DFT results

Crystal & Symmetry & System & Functional & Remark & Result & observed \\
\hline
Ac$_2$I$_2$Sn & R$\bar{3}$m, No. 166 & - & rev-vdW-DF2 & - & volume per atom 43.5 Å³ per atom & - \\
EuF$_6$Si & R$\bar{3}$, No. 148 & - & DFT (r2SCAN) & - & E$_{form}$ -3.71 eV/atom & - \\
Bi2Hg6Te9 & Cm & - & r²SCAN+D4 & - & volume per atom 35.1 Å³ per atom & - \\
Li$_3$Mg$_2$N$_3$Zn & Imm2, No. 44 & - & DD-r²SCANH with spin-orbit coupling & - & calculated energy band gap 3.69 eV & - \\
AsMn$_3$ & Cmcm, No. 63 & - & DFT (r2SCAN) & - & E$_{form}$ -0.12 eV/atom & - \\
CaCu$_2$LiP$_2$ & P$\bar{3}$m1, No. 164 & - & DFT (r2SCAN) & - & bulk modulus K 84 GPa & - \\
F$_3$OV & P2$_1$/c, No. 14 & - & r²SCAN+rVV10 & - & E$_{form}$ -2.89 eV/atom & - \\
Cr$_2$S$_3$ & R$\bar{3}$c, No. 167 & transition: Curie & r²SCAN disordered spins, mean field & - & mean-field estimate of the Curie point from a disordered-spin calculation 320 K & - \\
AgF$_3$Li & Im$\bar{3}$, No. 204 & - & DFT (r2SCAN) & - & site magnetic moment (max.) 0.39 μ_B; volume magnetization μ$_{0M}$ 0.11 T; abs((N_↑ − N_↓)/(N_↑ + N_↓)) at E$_F$ 100 %; FM stabilisation energy against the most favourable competing order 0.0 meV per magnetic atom & - \\
NdPbSb$_3$ & Aem2, No. 39 & - & r²SCAN+rVV10 & 4f moments left out & net spin moment 0.00 Bohr magnetons per atom & - \\
GaGe3O6 & Pmn21 & - & DFT (r2SCAN) & - & E$_{form}$ -1.66 eV/atom & - \\
ErCrB4 & Cmmm & - & DFT (PBE) & - & mass per unit volume 7.56 g/cc; energy relative to the most stable decomposition products 6 meV atom⁻¹; DOS(E$_F$) 0.05 per eV per atom & - \\
RbNaS & P4/nmm & - & hybrid DFT (HSE06) & - & calculated energy band gap 3.47 eV & - \\
Li$_2$MgMn$_3$O$_8$ & R$\bar{3}$m, No. 166 & - & r²SCAN+U & - & energy lowering from the trial's own spin structure to the most stable one found, whether collinear or non-collinear 0.0 meV per magnetic atom; non-collinear energy gain ΔE at fixed cell and atomic positions 0.0 meV per magnetic atom; noncollinear (NCL) energy gain ΔE vs. the lowest collinear (CL) state 0.0 meV per magnetic atom; noncoplanar stabilization energy relative to the most stable coplanar or collinear spin configuration 0.0 meV per magnetic atom; stabilisation of the most favourable collinear or non-collinear magnetic structure with respect to FM 0.0 meV per magnetic atom; μ₀M (noncollinearity allowed) 0.00 T & - \\
BW & Pnma, No. 62 & - & DFT (PBE) & - & net spin moment 0.00 Bohr magnetons per atom & - \\
β-K$_2$Te$_2$ & P6$_3$/mmc, No. 194 & - & DFT (r2SCAN) & - & optical dielectric constant calculated with r2SCAN 4.64 & - \\
Tl2CaSnTe4 & I-42m & - & hybrid DFT (HSE06) & - & calculated direct gap E$_g$^dir 1.24 eV; mass per unit volume 6.40 g/cc & - \\
LaBi3O2S4 & Pmma & - & DFT (PBE) & - & volume per atom 23.0 Å³ per atom & - \\
AsMn$_2$RbS & Cmmm, No. 65 & - & hybrid DFT (HSE06) & - & calculated direct gap E$_g$^dir 2.10 eV & - \\
CuScS2 & P3m1 & - & DFT (r2SCAN) & - & mass per unit volume 3.91 g/cc; energy relative to the most stable decomposition products 23 meV atom⁻¹; cohesive energy (E$_{coh}$) 4.93 eV/atom & - \\
Fe$_3$NaO$_5$ & P2$_1$, No. 4 & - & DFT (PBE) & - & E$_{form}$ -1.39 eV/atom & - \\
CuKO$_4$Pd$_2$ & P4$_2$/mmc, No. 131 & - & DFT (r2SCAN) & - & volume per atom 11.6 Å³ per atom & - \\
BaK$_2$S$_4$Ti & I$\bar{4}$2m, No. 121 & - & r²SCAN+rVV10 & - & mass per unit volume 2.99 g/cc; energy relative to the most stable decomposition products 66 meV atom⁻¹; cohesive energy (E$_{coh}$) 4.42 eV/atom & - \\
BiK$_2$Li & P6/mmm, No. 191 & - & DFT (r2SCAN) & - & volume per atom 46.8 Å³ per atom & - \\
CrP$_4$Ru & P2/m, No. 10 & - & hybrid DFT (HSE06) & - & calculated direct gap E$_g$^dir 1.18 eV & - \\
Rb2KBiF6 & Fm-3m & - & DFT (r2SCAN) & - & mass per unit volume 4.14 g/cc; cohesive energy (E$_{coh}$) 3.79 eV/atom & - \\
GdPb$_3$ & Pm$\bar{3}$m, No. 221 & - & DFT (r2SCAN) & - & volume per atom 28.8 Å³ per atom & volume 28.13 Å³/atom (diffraction) \\
CoIn$_2$Ni$_5$ & Amm2, No. 38 & - & DFT (r2SCAN) & - & net spin moment 0.00 Bohr magnetons per atom & - \\
ArF$_6$Tl$_2$ & Fm$\bar{3}$m, No. 225 & - & DFT (r2SCAN) & - & E$_{form}$ -1.71 eV/atom & - \\
Cu$_2$H$_2$ReTi$_2$ & I4mm, No. 107 & - & DFT (r2SCAN) & - & volume per atom 10.8 Å³ per atom & - \\
CsLaO$_7$Ta$_2$ & P4/mmm, No. 123 & - & DFT (r2SCAN) & - & mass per unit volume 7.15 g/cc; energy relative to the most stable decomposition products -3 meV atom⁻¹; cohesive energy (E$_{coh}$) 6.89 eV/atom & - \\
As$_4$CuFe$_3$K$_2$ & C222, No. 21 & - & r²SCAN+rVV10 & - & net spin moment 0.00 Bohr magnetons per atom & - \\